Calculated properties

Compound, Symmetry, Functional, Remark, Volume [Å³ per atom], expt.
Na2Au, I4/mcm, DFT-LDA, -, 23.2, volume 25.31 Å³/atom (diffraction)
Co1 Cu3, Fm-3m, r2SCAN meta-GGA, not the ground state, 11.6, -